## Cu, P = 7.5 GPa
DFT (PBEsol) results
average volume per atom: 10.9 Å³ per atom
lab value: Cu (Fm-3m) at ambient pressure: volume = 11.81 Å³/atom (diffraction)

## AuCu3-type YIn3 (space group Pm-3m, #221)
DFT (PBE) results
average volume per atom: 25.2 Å³ per atom
lab value: volume = 24.33 Å³/atom (diffraction)